First-principles data

Measurements on BaSnO3 (Pm-3m) find a smallest direct gap of 3.57 eV (cubic perovskite, single crystal, 300 K, STEM-EELS). When cubic perovskite barium tin oxide is calculated with rev-vdW-DF2, the calculated direct gap Eg^dir is 1.17 eV. We ran GLLB-SC on monoclinic indium tantalate (on the r2SCAN structure) and found that its calculated direct gap Eg^dir is 6.42 eV. When Ba4B11O20F (space group Cmc21) is calculated with r²SCAN, the calculated direct gap Eg^dir is 5.56 eV. When Rb2CuVS4 (space group Fddd) is calculated with r²SCAN+D4, the calculated direct gap Eg^dir is 1.74 eV. In the lab, SnCl2 (Pnma) shows a band gap of 3.9 eV. We ran r²SCAN+rVV10 on PbCl2-type tin(II) chloride and found that its calculated direct gap Eg^dir is 3.60 eV. We ran MS2 on Mg10Si3O14(OH)4 (space group Pnn2) and found that its calculated direct gap Eg^dir is 5.72 eV. Experiment gives SrIn2O4 (Pnma) a band gap of 3.6 eV (tunnel structure). When CaFe2O4-type strontium indate is calculated with BEEF-vdW, the calculated direct gap Eg^dir is 1.90 eV. We ran PBE0 on ZnB12O14(OH)10 (space group P21/c) (on the r2SCAN+rVV10 structure) and found that its calculated direct gap Eg^dir is 8.70 eV. When Y2S3 (P21/m) is measured, the band gap is 2.58 eV (monoclinic). When δ-yttrium sesquisulfide is calculated with r²SCAN, the calculated direct gap Eg^dir is 1.87 eV. In experiments on Fe2B2O5 (P-1), the band gap is 3.6 eV (absorption edge from diffuse reflectance). We ran B3LYP on iron pyroborate (space group P-1) (on the r2SCAN+U structure) and found that its calculated direct gap Eg^dir is 3.49 eV. When SrCd2Sb2 (space group P-3m1) is calculated with HSE06, the calculated direct gap Eg^dir is 0.63 eV. Experimentally, Yb2CdS4 (Fd-3m) has a band gap of 2.5 eV (spinel). We ran HSE06+D3 on Yb2CdS4 thiospinel and found that its calculated direct gap Eg^dir is 2.09 eV. We ran r²SCANh on potassium tetraborate (space group P-1) and found that its calculated direct gap Eg^dir is 6.43 eV. We ran HSE06 with spin-orbit coupling on bismuth copper oxyselenide (space group P4/nmm) (on the r2SCAN structure) and found that its calculated direct gap Eg^dir is 0.72 eV. When barite (barium sulfate) is calculated with optB86b-vdW, the calculated direct gap Eg^dir is 6.29 eV. We ran RPBE on HgSb4S8 (space group C2/c) (remark: it relaxed far from the starting structure) and found that its calculated direct gap Eg^dir is 2.16 eV. Experiment gives BaTiO3 (P4mm) a smallest direct gap of 3.05 eV (298 K, optical absorption). We ran RPBE on tetragonal barium titanium oxide and found that its calculated direct gap Eg^dir is 2.53 eV. When BiCu3S3 (P212121) is measured, the smallest direct gap is 1.18 eV (film, 80 K, optical absorption onset). We ran B3LYP on BiCu3S3 (space group P212121) and found that its calculated direct gap Eg^dir is 2.32 eV. We ran HISS on marcasite-type osmium diantimonide (on the r2SCAN structure) and found that its calculated direct gap Eg^dir is 1.70 eV. In the lab, Sr2YNbO6 (P21/c) shows a band gap of 3.9 eV (powder, diffuse reflectance). When Sr2YNbO6 (space group P21/c) is calculated with B3LYP, the calculated direct gap Eg^dir is 5.23 eV. When delta-CsPbI3 (space group Pnma) (on the r2SCAN+rVV10 structure) is calculated with DD-RSH-CAM with spin-orbit coupling, the calculated direct gap Eg^dir is 3.29 eV. When palmierite-type strontium orthophosphate is calculated with r²SCAN0, the calculated direct gap Eg^dir is 8.97 eV. We ran HISS on pyrite-type NiS2 (space group Pa-3) (on the r2SCAN structure) and found that its calculated direct gap Eg^dir is 3.28 eV. We ran LC-ωPBE on HoNiSb (space group F-43m) (on the r2SCAN structure) (remark: 4f levels left out) and found that its calculated direct gap Eg^dir is 5.10 eV.